DFT results

crystal; space group; functional; formation energy [eV/atom]; measured
Li4Cu2Zn7Al4Se16; I-42m; r2SCAN; -0.92; -
HfNb8WC8H2; Cm; r2SCAN; -0.59; -
ScSe3; P4/ncc; rev-vdW-DF2; -1.06; -
Cu3TaSeS3; R3m; r2SCAN; -0.70; -
NaTaTe2; P6_3/mmc; r2SCAN+rVV10; -0.61; -
TbVSi; P4/nmm; r2SCAN; -0.62; -
YZn2; Fd-3m; r2SCAN; -0.38; YZn2 (Imma): formation enthalpy -143.8 kJ/mol (powder, 298 K, zinc vapour pressure by dew point)
Hf3C; R-3m; r2SCAN; -0.51; -
HfAl2; Cmmm; r2SCAN; -0.47; -
Sr4Pb4FeAl3V4O24; P-43m; r2SCAN; -2.54; -
MnN; P4/mmm; r2SCAN; -0.48; -
BaIr4As12; Im-3; r2SCAN+rVV10; -0.55; -